TaRhSn [F-43m]
functional: DFT (r2SCAN)
remark: without LO-TO splitting
top optical phonon: 223 cm-1

AgBaSc2Zn [I4mm, tetragonal]
functional: DFT-PBEsol
remark: without LO-TO splitting
top optical phonon: 191 cm-1

chalcopyrite zinc silicon arsenide [I-42d, tetragonal], at 2 GPa
functional: DFT-PBEsol
remark: without LO-TO splitting
top optical phonon: 401 cm-1

LuS4Ta [C2/c, monoclinic]
functional: DFT-PBEsol
remark: without LO-TO splitting
top optical phonon: 434 cm-1

CaHg [Cmcm, orthorhombic], on the lattice of CaZn
functional: hybrid DFT (HSE06)
remark: without LO-TO splitting
top optical phonon: 185 cm-1

ordered W0.5Mo0.5Pt [P4/mmm, tetragonal], on the lattice of WMoRh2
functional: hybrid DFT (HSE06)
remark: without LO-TO splitting
top optical phonon: 255 cm-1

Mo2PdSe3Te3 [R3, rhombohedral]
functional: r²SCAN+rVV10
remark: without LO-TO splitting
top optical phonon: 208 cm-1

scheelite-type strontium molybdate [I41/a, tetragonal], +1.5% biaxial strain in the (100) plane
functional: DFT (r2SCAN)
remark: without LO-TO splitting
top optical phonon: 900 cm-1
measured: unstrained SrMoO4 (I41/a): highest zone-centre phonon 886 cm⁻¹ (powder, FT-Raman)

RbNaGa2Si2 [P4mm]
functional: PET-OMat-S (machine-learned potential)
remark: without LO-TO splitting
top optical phonon: 257 cm-1

F2H3 [P1, triclinic], at 3 GPa
functional: PET-OMAD-S+D3(BJ) (machine-learned potential)
remark: without LO-TO splitting
top optical phonon: 4167 cm-1

Pb5Au2O8 [I4/mmm]
functional: DFT-PBEsol
remark: without LO-TO splitting
top optical phonon: 532 cm-1

CGa2Re2Y [P4/mmm, tetragonal], on the lattice of YMn2Ga2C
functional: MACE-MPA-0 (machine-learned potential)
remark: without LO-TO splitting
top optical phonon: 731 cm-1

rock-salt strontium oxide [Fm-3m, cubic], -0.8% biaxial strain in the (001) plane
functional: DFT-PBEsol
remark: without LO-TO splitting
top optical phonon: 224 cm-1
measured: unstrained SrO (Fm-3m): highest zone-centre phonon 224 cm⁻¹

CaNi2Zr2 [I4/mmm, tetragonal]
functional: DFT-PBEsol
remark: without LO-TO splitting
top optical phonon: 257 cm-1

CaCdSn [P63mc]
functional: MACE-MPA-0 (machine-learned potential)
remark: without LO-TO splitting
top optical phonon: 176 cm-1

BiSb3Sc4Te4 [I4mm, tetragonal]
functional: DFT (r2SCAN)
remark: without LO-TO splitting
top optical phonon: 221 cm-1